Calculated properties

- HfZr2TiSi4 (Pm), -2% uniaxial strain along [001]: DFT (PBE) distance from Hf to its farthest first-shell neighbor 2.878 Å, strain averaged over the two transverse directions 0.471 %
- GaCuSi (F-43m): PET-OMat-S (machine-learned potential) minimum optical phonon frequency ω_min at the Γ point (imaginary modes negative) 111.8 cm⁻¹
- TaAlO₄ (P-4m2): DFT (PBE) cell volume per atom 10.1 Å3/atom [experimental value: TaAlO4 (C2/m): volume = 11.73 Å³/atom (diffraction)]
- PdPtCo₂Si₄ (Pm): DFT (PBEsol) calculated energy band gap 0.00 eV
- PtZnO₃ (Cmcm): r2SCAN meta-GGA cell volume per atom 10.3 Å3/atom
- Zn₂Cd₄S₃Se₃ (P3m1): DFT (PBEsol) hole effective mass (harmonic mean over directions) 0.272 m_e, polycrystalline shear modulus in the Voigt-Reuss-Hill approximation 19.09 GPa, E_VRH 51.73 GPa, c11 82.75 GPa, c12 47.32 GPa
- VInPb₂O₆ (Pmm2), ε_biax = -1% in the (001) plane: rev-vdW-DF2 strain energy 1.648 meV per atom, direction-averaged in-plane stress σip (positive for tension) -1.628 GPa
- Mo₂W₂Ta (C2/m): PET-OMat-S (machine-learned potential) cell volume per atom 16.4 Å3/atom